With HSE06, we obtain for ZrVAl2 in P4/mmm (remark: doubtful) a mean Fermi velocity of 4.527 10⁵ m/s.
Calculations on L12 Ni3In (uniaxial strain ∥ [001]: -2.4%) with LDA yield a density of states within about 0.2 eV of the Fermi level of 1.172 states/eV per atom, a mean Fermi velocity of 2.131 10⁵ m/s, a spin polarisation near the Fermi level of -37.72 % and a largest spin moment on one atom of 0.226 μB.
Calculations on CdIn2S2Se2 in C2 with PET-OMAD-S (machine-learned potential) yield an energy of formation of -0.56 eV/atom.
With PBEsol, we obtain for CsPN2 in Fd-3m (remark: without LO-TO splitting) a top optical phonon of 1178 cm-1.
Calculations on germanium disulfide-II with PBEsol on HSE06 bands+SOC yield an electron mobility at 300 K (mean over directions) of 19.55 cm²/(V s), an electron mobility at 300 K (in the basal plane) of 16.55 cm²/(V s), an electron mobility at 300 K (along c) of 25.55 cm²/(V s), a hole mobility at 300 K (mean over directions) of 33.64 cm²/(V s), a hole mobility at 300 K (in the basal plane) of 28.50 cm²/(V s) and a hole mobility at 300 K (along c) of 43.92 cm²/(V s).
Calculations on WMn2Ga in P4/mmm with r2SCAN yield a density of states within about 0.4 eV of the Fermi level of 0.559 states/eV per atom, a spin polarisation near the Fermi level of 31.31 % and a largest spin moment on one atom of 3.280 μB.
Calculations on ScTi2N in Cmmm with r2SCAN yield a phonon-limited resistivity at 300 K of 32.1 μΩ cm.
Calculations on NbRu2Mo5 in I4/mmm with HISS yield a density of states within about 0.2 eV of the Fermi level of 0.906 states/eV per atom.
Calculations on 4H-zinc sulfide (uniaxial strain ∥ [11-20]: -2%) with HSE06 yield a theoretical smallest direct gap of 3.376 eV. In experiments on unstrained ZnS (4H, P63mc), the band gap is 3.85 eV.
With r2SCAN, we obtain for ZrNiSi4 in R-3m (remark: doubtful) a Drude plasma energy (in the basal plane) of 2.740 eV, a Drude plasma energy (along c) of 4.171 eV and a resistivity times mean free path, ρλ (along c) of 17.45 10⁻¹⁶ Ω m².
Calculations on ScAsO3 in R3m with TM yield a hole mass (harmonic mean over directions) of 1.845 m_e.
With PET-OMat-S (machine-learned potential), we obtain for TaNbCo4Al6 in I4/mmm (keeping the TaNbRh4Al6 lattice) (remark: without LO-TO splitting) a top optical phonon of 319 cm-1.
Calculations on wurtzite cadmium sulfide in P6_3mc (shear strain of +1.5% between the [0001] and [1-100] directions) with DSH yield a theoretical band gap of 2.57 eV. Experiment gives unstrained CdS (P63mc) a band gap of 2.42 eV (bulk).
With LDA (VWN), we obtain for Zr5Ta in P-62m a density of states within about 0.2 eV of the Fermi level of 1.367 states/eV per atom.
Calculations on Zn3GaAlO6 in R3m with r2SCAN yield a hole mass (harmonic mean over directions) of 1.191 m_e.
With rVV10, we obtain for Ba3GeO5 in P-43m (remark: doubtful) a hole mass (harmonic mean over directions) of 1.063 m_e.
Calculations on LaPdGe2Si in I4mm (-2% isotropic strain within the (100) plane) with OFR2 (remark: doubtful) yield an energy relative to the unstrained cell of 7.559 meV/atom.
Calculations on TaSi in P2_13 with rMS-RPBEl yield a density of states within about 0.2 eV of the Fermi level of 0.315 states/eV per atom.
Calculations on AlB2-type LuB2 in P6/mmm with r2SCAN+SOC yield a volume of 11.1 Å³/atom. In experiments on LuB2 (P6/mmm), the volume is 11.26 Å³/atom (diffraction).
Calculations on C4O6 in P21/c with rVV10 yield a density of 2.147 g/cm³, a mean distance to the nearest neighbour of 1.290 Å, a lattice constant a of 4.726 Å, a lattice constant b of 5.834 Å, a lattice constant c of 9.075 Å and a β of the conventional cell of 117.1 °.
With PBEsol, we obtain for Li2HgSnSeTe3 in Cm a hole mass (harmonic mean over directions) of 0.253 m_e, a shear modulus (Hill average) of 10.26 GPa, a Young's modulus (Hill average) of 27.50 GPa, a Poisson's ratio (Hill average) of 0.340 and a longitudinal speed of sound in a polycrystal of 2.782 km/s.
With PBEsol+SOC, we obtain for Cs2HgPo2 in C2/m a theoretical band gap of 0.48 eV.
With PBEsol, we obtain for Cd4SSe2Te in P3m1 (remark: without LO-TO splitting) a top optical phonon of 271 cm-1.
With TM, we obtain for ZrRu4Si3 in P4/mmm an energy of formation of -0.79 eV/atom.